First-principles data

| compound | space group | system | theory | remark | average volume per atom [Å³ per atom] | experiment |
|---|---|---|---|---|---|---|
| CaZrSO6 | P312 | - | r2SCAN | - | 12 | - |
| Rb4Ta3NbO12 | Im-3m | - | SevenNet-0 (machine-learned potential) | - | 14 | - |
| MgSc2N | P63/mmc | - | PBEsol | - | 17 | - |
| Sc4PtNi2Al | R-3m | -1% biaxial strain in the (0001) plane | r2SCAN | - | 17 | - |
| discandium trisulfide | Fddd | P = 1.5 GPa | r2SCAN | - | 21 | - |
| Ca3GeO | Imma | -1% strain applied along the [100] axis | r2SCAN | - | 21 | unstrained Ca3GeO (Pm-3m): volume = 21.14 Å³/atom (diffraction) |
| MnFe8Ru3Pd4 | P4mm | - | MACE-MPA-0 (machine-learned potential) | - | 13 | - |
| Au8In2Sb | C2/m | - | PET-MAD-S 1.6 (machine-learned potential) | - | 20 | - |
| MgTiF6 | P-31c | - | PBEsol | - | 13 | - |
| Sr2CaRuO6 | I4/m | -0.8% biaxial strain in the (001) plane | r2SCAN | - | 13 | - |
| Sc2S2Te | Immm | - | PET-MAD-S 1.6 (machine-learned potential) | - | 25 | - |
| FePt2Zn | Pmmm | spins parallel | r2SCAN | - | 14 | - |
| C18H4F4N4Se4 | P-1 | - | r2SCAN+D4 | - | 13 | - |
| Li4HF3 | Pm-3m | - | HSE06 | - | 8 | - |
| C18H10Te4 | P-1 | - | r2SCAN+D3(BJ) | - | 13 | - |
| titanium(IV) selenide | R-3m | - | r2SCAN+rVV10 | - | 22 | TiSe2 (P-3m1): volume = 21.80 Å³/atom (diffraction) |
| Sr3Ta2TiO9 | P-3m1 | -0.8% strain applied along the [11-20] axis | r2SCAN+D3(BJ) | - | 13 | - |
| C7H11NO4 | P21 | at 4 GPa | r2SCAN+D3(BJ) | - | 7 | C7H11NO4 (P21) at ambient pressure: volume = 8.09 Å³/atom (100 K, diffraction) |
| UPO | P4/nmm | - | BEEF-vdW | - | 15 | - |
| BaScAgSe3 | P21/m | (001) plane strained biaxially by +1.6% | PET-OMat-S (machine-learned potential) | - | 27 | - |
| Ag4Ga4S6TeSe | P1 | - | PBEsol | - | 22 | - |
| tetrafluorogermane | C2/c | - | r2SCAN+D3(BJ) | doubtful: two programs disagree under rVV10 | 14 | GeF4 (I-43m): volume = 16.50 Å³/atom (diffraction) |
| In2Al4N5As | P3m1 | - | PBEsol | - | 14 | - |
| Ni2CoAgIn2 | Amm2 | - | r2SCAN | - | 17 | - |
| WRu3CoSi5 | P4mm | (001) plane strained biaxially by -1.2% | PET-OMat-S (machine-learned potential) | - | 12 | - |
| C6H22Br4N2Sn | P-1 | P = 1 GPa | HSE06+D3(BJ) | - | 11 | - |
| Pd3Ag2 | P4/mmm | (001) plane strained biaxially by +1% | PET-OMat-S (machine-learned potential) | - | 16 | - |
| Nb6Ga2C | I4/mmm | - | optPBE-vdW | - | 17 | - |
| Heusler TiRu2Ga | Fm-3m | - | SevenNet-0 (machine-learned potential) | - | 14 | - |
| Si2GeSn | P2/m | (010) plane strained biaxially by +1% | PBEsol | - | 24 | - |
| In5P2Bi2Sb | C2 | - | MACE-MPA-0 (machine-learned potential) | - | 33 | - |
| Fe2PdNi5 | Pbam | (001) plane strained biaxially by +1% | MACE-MPA-0 (machine-learned potential) | - | 12 | - |